| crystal | symmetry | system | method | cell volume per atom [A^3/atom] | experiment |
|---|---|---|---|---|---|
| CoPtGeSi | P4mm | - | PET-OMat-S (machine-learned potential) | 13.9 | - |
| In4SbP3 | P-43m | - | PBE | 29.2 | - |
| Mg4PTe2Br | Pmm2 | - | PBEsol | 30.9 | - |
| MnFe2Co | P-6m2 | - | MEAM (force field) | 11.7 | - |
| Ga2O2Se | I4/mmm | - | MACE-MPA-0 (machine-learned potential) | 13.9 | - |
| Ca3P2As4I4 | P3m1 | - | PBE | 35.8 | - |
| 4H-SnS2 | P63mc | - | LDA | 21.6 | - |
| Pb2SSe | R-3m | +1.5% (0001) biaxial strain | r2SCAN | 28.4 | - |
| MgBi | P-6m2 | -1% (0001) biaxial strain | PET-OMAD-S (machine-learned potential) | 26.6 | - |
| Li2OsFeN6 | R-3 | P = 16 GPa | PBE | 8.7 | - |
| Re3NbS5Se3 | P3m1 | - | optB88-vdW | 19.8 | - |
| Si7C | P-43m | -1.6% (111) biaxial strain | PET-OMat-S (machine-learned potential) | 17.1 | - |
| AgCu2Ni | F-43m | - | LDA | 12.2 | - |
| layered hexagonal AlN | - | initially P63/mmc | AM05 | 9.8 | AlN (P63mc): volume = 10.43 Å³/atom (diffraction) |
| BaSrZr2O6 | P4/mmm | +1% (001) biaxial strain | rigid-ion Morse (force field) | 14.8 | - |
| SnSSe | P-3m1 | - | PBE+D3(BJ) | 24.0 | - |
| AuInSn | Cm | - | PET-OMat-S (machine-learned potential) | 25.6 | - |
| galena (PbS) | Fm-3m | - | PBE | 27.0 | volume = 25.91 Å³/atom (150 K, diffraction) |
| Hg2PI | P3m1 | - | PBEsol+D3(BJ) | 30.0 | - |
| wurtzite ZnTe | P63mc | +1.5% biaxial strain in the (0001) plane | PBE+D3(BJ) | 28.8 | unstrained ZnTe (P63mc): volume = 27.59 Å³/atom (diffraction) |
| Li8PbO6 | R-3 | +0.8% uniaxial deformation along [0001] | PBEsol | 9.3 | unstrained Li8PbO6 (R-3): volume = 9.24 Å³/atom (diffraction) |
| SnSiC2 | P3m1 | -2.4% (0001) biaxial strain | PBE | 12.8 | - |
| Ta3VO10 | Amm2 | +1.6% (001) biaxial strain | PET-OMAD-S (machine-learned potential) | 16.7 | - |
| ScRuFe2O6 | R3 | - | PBEsol | 10.4 | - |
| β-cristobalite-type GeO2 | I-42d | - | PBEsol | 16.1 | GeO2 (P42/mnm): volume = 9.22 Å³/atom (diffraction) |
| Ti3Hf2C2N3 | I4/mmm | - | LAK | 11.0 | - |
| InS | P63/mmc | - | r2SCAN+D3(BJ)-ATM | 26.6 | InS (Pnnm): volume = 23.29 Å³/atom (diffraction) |
| Li2BiNbSe6 | P4/m | P = 2 GPa | PBEsol | 24.5 | - |
| AgCu7O4 | P2/m | - | PBEsol | 13.1 | - |
| GeSnSSe | Amm2 | P = 6 GPa | vdW-DF | 23.3 | - |
| CsOs2O6 | Fd-3m | +1.5% (001) biaxial strain | PBEsol | 14.6 | - |
| TaN | P63/mmc | - | PET-MAD-S 1.6 (machine-learned potential) | 10.7 | volume = 9.89 Å³/atom (diffraction) |